DFT results

crystal, space group, system, functional, remark, result, expt.
tetragonal Fe₃Co₂, #139, +1.5% equibiaxial strain in (001), GGA-PBEsol, -, N(E) within ~0.2 eV of EF 0.689 states/eV per atom; spin polarization near EF -57.43 %; largest atomic spin magnetic moment 2.716 μ_B; strain energy 4.149 meV atom⁻¹; mean in-plane stress σ∥ (positive = tensile) 4.229 GPa, -
hexagonal Ti₃Ir₃GeSi₂, #174, +2% equibiaxial strain in (0001), GGA-PBE, -, N(E) within ~0.2 eV of EF 0.869 states/eV per atom, -
η-AuSn₄, #68, in the PtSn₄ lattice, r2SCAN meta-GGA, doubtful, N(E) within ~0.2 eV of EF 0.403 states/eV per atom, -
cubic cobalt (Co), #229, -, r2SCAN meta-GGA, -, N(E) within ~0.2 eV of EF 0.904 states/eV per atom; average electron speed at the Fermi level 5.069 10⁵ m/s; spin polarization near EF -73.07 %; largest atomic spin magnetic moment 2.106 μ_B, "Co (Im-3m): ordered moment = 1.7 μB (film, for Co)"
cubic InC, #225, -, SCAN, -, N(E) within ~0.2 eV of EF 0.503 states/eV per atom; average electron speed at the Fermi level 8.092 10⁵ m/s, -
hexagonal In₂MgPb, #194, -, PW91, "doubtful: the k-mesh, or the interpolation on it, may be too coarse", N(E) within ~0.2 eV of EF 0.405 states/eV per atom, -
orthorhombic C₂Si₃, #44, -, optB88-vdW, doubtful: it relaxed to a cell whose proportions differ from the given one's by over 8%, N(E) within ~0.2 eV of EF 0.111 states/eV per atom, -
cubic dinickel silicide (Ni₂Si), #225, -, GGA-PBE, -, N(E) within ~0.2 eV of EF 0.714 states/eV per atom; average electron speed at the Fermi level 4.299 10⁵ m/s, -
tetragonal Sr₂TiMnO₆, #123, "uniaxial ε_[100] = +2%, ε⊥ = 0", LAK, not the ground state; doubtful, N(E) within ~0.2 eV of EF 0.032 states/eV per atom; spin polarization near EF -33.47 %, -
1T-platinum diselenide, #164, -, LDA (VWN), -, N(E) within ~0.2 eV of EF 0.249 states/eV per atom, -
monoclinic Zr₃GeSn₂, #8, -, RPBE, -, N(E) within ~0.2 eV of EF 0.418 states/eV per atom, -
rhombohedral vanadium diselenide (VSe₂), #166, in the TaSe₂ lattice, PBE+D3(BJ), doubtful, N(E) within ~0.2 eV of EF 0.513 states/eV per atom; spin polarization near EF 16.70 %; Drude plasma energy ħω_p along the c axis 0.667 eV, -
trigonal CoAu₂In₃, #156, -, r2SCAN meta-GGA, doubtful, N(E) within ~0.2 eV of EF 0.409 states/eV per atom, -
MoReP2Cl2, P-6m2, at 3 GPa, DFT-LDA, -, N(E) within ~0.2 eV of EF 0.792 states/eV per atom, -
tetragonal ScFeBC, #99, -, DFT-LDA, -, N(E) within ~0.2 eV of EF 0.673 states/eV per atom; spin polarization near EF -49.64 %; largest atomic spin magnetic moment 1.348 μ_B, -
cubic AuAg, #221, -, GGA-PBEsol, -, N(E) within ~0.2 eV of EF 0.293 states/eV per atom, -